Computed values

carbon ditelluride in Pa-3 | r²SCAN+rVV10 | cell volume per atom 35.3 Å³ per atom
Pt2Ni3Al5 in C2/m | DFT-PBEsol | cell volume per atom 12.8 Å³ per atom
CdSc2CSn in P4/mmm | BLYP | cell volume per atom 19.8 Å³ per atom
palladosilicide (palladium silicide), -1% (11-20) biaxial strain | DFT-HSE06 | cell volume per atom 13.9 Å³ per atom [experiment: unstrained Pd2Si (P-62m): volume = 13.94 Å³/atom (diffraction)]
Au1 O2 Sr1 in C2/m | MACE-MPA-0 (machine-learned potential) | cell volume per atom 16.3 Å³ per atom
chalcopyrite magnesium silicon arsenide, -1.5% (100) biaxial strain | DFT-r2SCAN | cell volume per atom 23.0 Å³ per atom
hexagonal iron germanide | DFT-HSE06 | cell volume per atom 15.6 Å³ per atom [experiment: FeGe (P213): volume = 12.89 Å³/atom (diffraction)]
Be1 Cd3 S2 Te2 in Pm, +1.5% (001) biaxial strain | DFT-HSE06 | cell volume per atom 27.4 Å³ per atom
Nb3Se in Pm-3n | MS-B86bl | cell volume per atom 16.8 Å³ per atom
Ag2Au6InSb in C2 | HISS | cell volume per atom 18.6 Å³ per atom
Cu3In in Pmmn | MACE-MPA-0 (machine-learned potential) | cell volume per atom 14.4 Å³ per atom
C10H12O8 in P-1 | HSE06+D3 | cell volume per atom 9.6 Å³ per atom [experiment: volume = 9.75 Å³/atom (110 K, diffraction)]
Al7 As1 Sb6 in I-4m2 | MACE-MPA-0 (machine-learned potential) | cell volume per atom 28.9 Å³ per atom
In4GaPSb4 in R3m | DFT-HSE06 | cell volume per atom 32.1 Å³ per atom
Hg3Zn3S4Se2 in P3m1, -0.75% uniaxial strain along [11-20] | Stillinger-Weber (force field) | cell volume per atom 23.3 Å³ per atom
Au9 Cu2 Mn1 in P4/mmm | DFT-r2SCAN | cell volume per atom 16.5 Å³ per atom
Al2TaC2 in Immm, at 1.5 GPa | DFT-PBEsol | cell volume per atom 11.7 Å³ per atom
Ge3 Pb1 Te4 in Cm | DFT-r2SCAN | cell volume per atom 30.2 Å³ per atom
Ag3PS4 in Pmn21, -2.4% uniaxial strain along [010] | DFT-r2SCAN | cell volume per atom 21.4 Å³ per atom [experiment: unstrained Ag3PS4 (Pmn21): volume = 21.32 Å³/atom (diffraction)]
O8 Ti1 Zr3 in P-43m | DFT (LDA) | cell volume per atom 10.6 Å³ per atom
N2 Ti1 Zr1 in C2/m, +1.6% [010] uniaxial strain | DFT-r2SCAN | cell volume per atom 10.9 Å³ per atom
Ca1 La1 Se2 in P4/mmm, -1.5% (001) biaxial strain | DFT-PBEsol | cell volume per atom 25.8 Å³ per atom
In1 N1 Zr2 in P63/mmc, -1.6% (0001) biaxial strain | SevenNet-0 (machine-learned potential) | cell volume per atom 17.6 Å³ per atom
C18H12IN3O3 in P-1 | vdW-DF2 | cell volume per atom 11.0 Å³ per atom